When Ba2Sr2ZnTiSb2O12 [R-3, #148] is calculated with r2SCAN+rVV10, the bulk modulus is 161 GPa. Experiment gives FeP (Pnma) a bulk modulus of 205 GPa (MnP-type orthorhombic, high-pressure diffraction). We ran r2SCAN meta-GGA on MnP-type FeP [Pnma] and found that its bulk modulus is 170 GPa. When PtTe [R-3m, #166] is calculated with r2SCAN+rVV10, the bulk modulus is 53 GPa. When Rb6CuZnNb3Te12 [P-1, #2] is calculated with r2SCAN+rVV10, the bulk modulus is 15 GPa. When BaYScO4 [Pnma, #62] is calculated with r2SCAN meta-GGA, the bulk modulus is 134 GPa. We ran r2SCAN meta-GGA on La2W2O9 [P21/c, #14] and found that its bulk modulus is 119 GPa. We ran r2SCAN meta-GGA on HfAl4C4 [P3m1] and found that its bulk modulus is 181 GPa. We ran r2SCAN meta-GGA on Zr2Ti3Si4 [Pnma] and found that its bulk modulus is 152 GPa. Experimentally, BaCO3 (Pnma) has a bulk modulus of 50.4 GPa (witherite, single crystal, 298 K, high-pressure X-ray diffraction). We ran r2SCAN meta-GGA on witherite (barium carbonate) [Pnma, #62] and found that its bulk modulus is 54 GPa. When Ti3Si2 [P63mc, #186] is calculated with r2SCAN meta-GGA, the bulk modulus is 147 GPa. When Pr7Ni3 [P63mc, #186] is calculated with r2SCAN meta-GGA, the bulk modulus is 47 GPa. When Mg4Sn5O14 [P-1, #2] is calculated with r2SCAN meta-GGA, the bulk modulus is 147 GPa. We ran r2SCAN meta-GGA on Pd6Se [P4/mmm, #123] and found that its bulk modulus is 157 GPa. When CsPd4Ge2Si [P4/mmm, #123] is calculated with r2SCAN meta-GGA, the bulk modulus is 57 GPa. When NiAlSi [F-43m, #216] is calculated with r2SCAN meta-GGA, the bulk modulus is 154 GPa. When BaIr2O6 [P-31m, #162] is calculated with r2SCAN meta-GGA, the bulk modulus is 96 GPa.